Calculated properties

compound; symmetry; system; theory; result; lab value
AlVC2; P3m1; W substituting for V (5-fold site), under +2% of biaxial strain in the (0001) plane (on the ordered crystal's own axes), 1 in 8; PBEsol; "lattice constant a 3.465 Å; lattice constant c 8.336 Å; mean distance from the doped site to its 5 nearest neighbours 2.040 Å; change in volume per atom 0.758 %"; -
SnSi3; R3m; Sb substituting for Si (site 2 of 6), 1 in 24; PBEsol; "lattice constant a 4.079 Å; lattice constant c 39.50 Å; mean distance from the doped site to its 4 nearest neighbours 2.681 Å; change in volume per atom 1.723 %"; -
ZrHfGe₂O₈; I-4; Ga substituting for Ge (site 2 of 2), substitution level 1/4; PBEsol; "lattice constant a 4.881 Å; lattice constant c 10.47 Å; mean distance from the doped site to its 4 nearest neighbours 1.859 Å; change in volume per atom 0.860 %"; -
TaNbVN3; R3; Mo substituting for Ta, 1 in 4; r2SCAN; "lattice constant a 4.994 Å; lattice constant c 8.394 Å; mean distance from the doped site to its 6 nearest neighbours 2.168 Å; change in volume per atom -0.737 %"; -
In₄P₃As; P1; -; PBEsol; "lattice constant a 4.191 Å; lattice constant b 7.261 Å; lattice constant c 7.261 Å"; -
Si₃C; P-4m2; P substituting for C, substitution level 1/8; r2SCAN; "lattice constant a 3.492 Å; lattice constant c 4.983 Å; mean distance from the doped site to its 4 nearest neighbours 2.343 Å; change in volume per atom 3.472 %"; -
Sn3Ge2Si; P3m1; As substituting for Si, 1 in 4; PBE; "lattice constant a 4.391 Å; lattice constant c 10.73 Å; mean distance from the doped site to its 4 nearest neighbours 2.703 Å; change in volume per atom 1.549 %"; -
TaP; I4₁md; vanadium substituting for Ta, substitution level 1/18; r2SCAN; "lattice constant a 3.312 Å; lattice constant c 11.42 Å; mean distance from the doped site to its 6 nearest neighbours 2.476 Å; change in volume per atom -0.700 %"; -
CuPt-type GaInAs₂; -; -; PBE; "lattice constant a 4.223 Å; lattice constant c 20.73 Å; density 5.202 g/cm³; mean distance to the nearest neighbour 2.542 Å; shortest distance between two atoms 2.493 Å"; -
rock-salt SnS; Fm-3m; -; PBEsol; "lattice constant a 5.738 Å; density 5.301 g/cm³; mean distance to the nearest neighbour 2.869 Å; mean distance from Sn to its 6 nearest neighbours 2.869 Å"; "a = 5.8 Å (diffraction); SnS (orthorhombic, Pnma): density 5.08 g/cm³"
Gd₂O₃; -; (0001)-oriented slab, roughly 12 angstroms thick; PBEsol; "lattice constant a 3.705 Å; mean distance to the nearest neighbour 2.300 Å; height between the outermost atoms 10.01 Å"; -
MoSSe; P-3m1; Sb substituting for Se, 1 in 8; PBE+D3(BJ); "lattice constant a 3.222 Å; mean distance from the doped site to its 3 nearest neighbours 2.761 Å; change in volume per atom 0.675 %"; -
MoHfSi; Pnma; -; PBEsol; "lattice constant a 6.903 Å; lattice constant b 3.456 Å; lattice constant c 8.134 Å; density 10.36 g/cm³; mean distance to the nearest neighbour 2.566 Å; shortest distance between two atoms 2.493 Å"; -
HfO2; P42/nmc; Ta substituting for Hf, 1 in 8; PBE; "lattice constant a 3.591 Å; lattice constant c 5.200 Å; mean distance from the doped site to its 4 nearest neighbours 2.015 Å; change in volume per atom -0.431 %"; -
ZrHfO₄; I4₁/a; -; PBEsol; "lattice constant a 5.048 Å; lattice constant c 10.31 Å"; -
Au4Ag; R-3m; -; PBE; "lattice constant a 2.918 Å; lattice constant c 36.41 Å; density 16.62 g/cm³; mean distance to the nearest neighbour 2.918 Å; shortest distance between two atoms 2.918 Å"; -
Al₁₀MoW; P312; Ge substituting for Al (site 5 of 5), substitution level 1/40; PBE; "lattice constant a 4.918 Å; lattice constant c 8.870 Å; mean distance from the doped site to its 12 nearest neighbours 2.808 Å; change in volume per atom 0.079 %"; -
Ni₄Hf₄Si₃Ge; P-43m; -; PBE; lattice constant a 5.802 Å; -
galena (PbS); -; P substituting for S, substitution level 1/16; PBE; "lattice constant a 5.994 Å; mean distance from the doped site to its 6 nearest neighbours 2.939 Å; change in volume per atom -0.757 %"; -
Co4Cu3; P3m1; -; PBEsol; "lattice constant a 2.470 Å; lattice constant c 28.57 Å"; -
Ga4Al3As7; Cm; P substituting for As (site 3 of 7), 1 in 21; r2SCAN; "lattice constant a 6.933 Å; lattice constant b 4.002 Å; lattice constant c 22.98 Å; mean distance from the doped site to its 4 nearest neighbours 2.386 Å; change in volume per atom -0.568 %"; -
Al₄P₃N; P-43m; Se substituting for P, substitution level 1/12; PBE; "lattice constant a 5.230 Å; mean distance from the doped site to its 4 nearest neighbours 2.500 Å; change in volume per atom 0.892 %"; -
Fe₂Li₂CS; P4mm; N substituting for C, substitution level 1/4; PBEsol; "lattice constant a 3.493 Å; lattice constant c 5.363 Å; mean distance from the doped site to its 4 nearest neighbours 1.918 Å; change in volume per atom -0.787 %"; -
Pd₂Ir; Cmmm; -; PBEsol; "lattice constant a 3.854 Å; lattice constant b 11.59 Å; lattice constant c 3.850 Å; density 15.64 g/cm³; mean distance to the nearest neighbour 2.684 Å; shortest distance between two atoms 2.645 Å"; -
Al₄GaInN₆; Cm; C substituting for N (site 1 of 6), substitution level 1/24; r2SCAN; "lattice constant a 16.69 Å; lattice constant b 3.193 Å; lattice constant c 5.146 Å; mean distance from the doped site to its 4 nearest neighbours 2.001 Å; change in volume per atom 0.745 %"; -
PbFCl-type PrOCl; P4/nmm; -; PBE; "lattice constant a 4.047 Å; lattice constant c 6.899 Å; density 5.655 g/cm³; mean distance to the nearest neighbour 2.618 Å; shortest distance between two atoms 2.344 Å"; a = 4.053, c = 6.799 Å
ScHO₂; Cmc2₁; N substituting for O (3-fold site), N doping level: 12.5%; r2SCAN+D3(BJ); "lattice constant a 3.282 Å; lattice constant b 13.09 Å; lattice constant c 4.033 Å; mean distance from the doped site to its nearest neighbour 1.030 Å; change in volume per atom 3.396 %"; -
PbBr₂; R-3m; -; rVV10; "lattice constant a 4.472 Å; lattice constant c 18.55 Å; density 5.691 g/cm³; mean distance to the nearest neighbour 3.083 Å; mean spacing of the layers 6.183 Å"; PbBr2 (Pnma): density 6.67 g/cm³
Mg₅S₃Te₂; I-4m2; -; PBE; "lattice constant a 4.295 Å; lattice constant c 29.36 Å; density 2.900 g/cm³; mean distance to the nearest neighbour 2.580 Å; shortest distance between two atoms 2.493 Å"; -
SnSi₄C₅; R3m; -; PBE; "lattice constant a 3.194 Å; lattice constant c 39.43 Å"; -
GeSe₂; Fdd2; -; PBE; "lattice constant a 11.74 Å; lattice constant b 24.15 Å; lattice constant c 8.581 Å; density 3.777 g/cm³; mean distance to the nearest neighbour 2.396 Å; shortest distance between two atoms 2.395 Å"; GeSe2 (orthorhombic): density 4.345 g/cm³
SnGeN₂; Ima2; -; r2SCAN; "lattice constant a 5.663 Å; lattice constant b 7.735 Å; lattice constant c 5.092 Å"; -